First-principles data

β-Mn-type Al2Mo3C, substitutional manganese on the molybdenum site (Mn_Mo), 1/12 substitution by DFT (PBEsol) => lattice parameter a 6.797 Å, doped-site bond distance d_avg, averaged over the 2 nearest neighbours 2.013 Å, change in cell volume per atom -1.065 %
tetragonal Al3GaP2As2 in P-4m2, no. 115, neutral aluminum antisite on the arsenic site (Al_As), 32-atom cell, chemical potentials of the pure elements by DFT (PBEsol) (remark: doubtful) => formation energy E_f 3.5 eV
monoclinic AlIn3P2Sb2 in Pm, no. 6 by hybrid DFT (HSE06) => computed largest energy gap near the Fermi level 0.601 eV, computed highest occupied to lowest unoccupied eigenvalue gap 0.601 eV
monoclinic Al3YO6 in C2/c, no. 15, (100) facet, film 9.6 angstroms in thickness by hybrid DFT (HSE06) => surface formation energy 2.0 J/m²
orthorhombic MgBa2AsSb in Cmc21, no. 36, (100) facet, film 9.5 angstroms in thickness by BLYP (remark: doubtful: it includes the strain energy of another functional's geometry) => surface formation energy 0.6 J/m²
CoPt, (001) film, about 7 Å thick, with Rh for the outermost Pt by DFT (r2SCAN) (remark: doubtful) => mean density of states in a window of roughly ±0.2 eV centred on E_F 1.011 states/eV per atom
tetragonal WZn3N4 in I-42m, no. 121, substitutional arsenic on the nitrogen site (As_N), 1/16 substitution by optPBE-vdW => computed largest energy gap near the Fermi level 1.041 eV, computed highest occupied to lowest unoccupied eigenvalue gap 1.041 eV [observed: undoped WZn3N4 (Pmn21): band gap = 4.0 eV (powder, diffuse reflectance)]
trigonal Pt3S2Se2Te2 in P3m1, no. 156, neutral tellurium antisite on the platinum site (Te_Pt) (next to 3 S and 3 Se), 36-site supercell by rVV10 => mean density of states in a window of roughly ±0.4 eV centred on E_F 0.341 states/eV per atom
rhombohedral GaNiRu2Sc4 in R-3m, no. 166, substitutional yttrium on the scandium site (Y_Sc) (next to 3 Ga, 1 Ni, 4 Ru and 6 Sc), 1/16 substitution by DFT (PBEsol) => mean density of states in a window of roughly ±0.4 eV centred on E_F 0.546 states/eV per atom
triclinic Cu4Ge2Se5S in P1, no. 1 by r²SCAN+D3(BJ)-ATM => formation energy -0.3 eV per atom
hexagonal Cu3Pt in P63/mmc, no. 194, (0001) facet, film 10.6 angstroms in thickness by hybrid DFT (HSE06) => computed bandgap 0.0 eV [observed: bulk Cu3Pt (disordered fcc (A1), Fm-3m): band gap = 0 eV (metallic, no gap)]
Y4GaAsS2 in P2/m by r²SCAN+D3(BJ)-ATM => mean density of states in a window of roughly ±0.4 eV centred on E_F 0.283 states/eV per atom
monoclinic AgMgF4 in P21/c, no. 14, (001) facet, film 5.4 angstroms in thickness by DFT (PBEsol) => E_vac − E_F 7.0 eV
HfSn3O8 in P2, neutral O vacancy (site 1 of 4), 24-atom cell by HISS => computed largest energy gap near the Fermi level 3.326 eV, computed highest occupied to lowest unoccupied eigenvalue gap 3.326 eV
orthorhombic U2O2Cl5 in Cmmm, no. 65 by DFT (PBEsol) => maximum local spin moment 1.555 μB
rhombohedral scandium sesquitelluride (Sc2Te3) in R-3c, no. 167 by DFT (PBEsol) => computed bandgap 0.2 eV
monoclinic Ni6Pt2Ge3Si5 in Pm, no. 6, neutral nickel vacancy (V_Ni) (site 4 of 6), 32-site supercell by DFT (r2SCAN) => average outward displacement of the defect's nearest neighbors -0.038 Å, displacement d_max of the most displaced host atom 0.230 Å
triclinic Ge2SbS3 in P-1, no. 2, substitutional selenium on the antimony site (Se_Sb), 1/6 substitution by r²SCAN+rVV10 => mean density of states in a window of roughly ±0.4 eV centred on E_F 0.171 states/eV per atom
Co5NiGa6 in Cmmm, (010) surface, 12.0 Å film by WC => mean density of states in a window of roughly ±0.2 eV centred on E_F 0.560 states/eV per atom, maximum local spin moment 0.012 μB
trigonal Mg2SrAs2 in P-3m1, no. 164, (10-11) facet, film 13.5 angstroms in thickness by HISS => ionization energy 4.3 eV
tetragonal Pd2ScLa in P4/mmm, no. 123, (110) facet, film 11.9 angstroms in thickness by DFT (PBEsol) => E_vac − E_F 3.0 eV
InGaAl2N4 in C2/m by r²SCAN+D4 => volume 10 A^3/atom
tetragonal Ni14FeSi in P4/mmm, no. 123, neutral interstitial carbon atom (C_i), 32-site supercell by SOGGA => mean density of states in a window of roughly ±0.4 eV centred on E_F 1.220 states/eV per atom, spin polarisation in the vicinity of the Fermi level -36.47 %, net spin magnetic moment per cell 15.14 μB, maximum local spin moment 2.716 μB
trigonal SnAlBaH in P3m1, no. 156 by hybrid DFT (HSE06) => lattice parameter a 4.591 Å, c lattice constant 5.337 Å, D_calc 4.842 g/cm3, average nearest-neighbor distance 2.219 Å, minimum nearest-neighbour distance 1.724 Å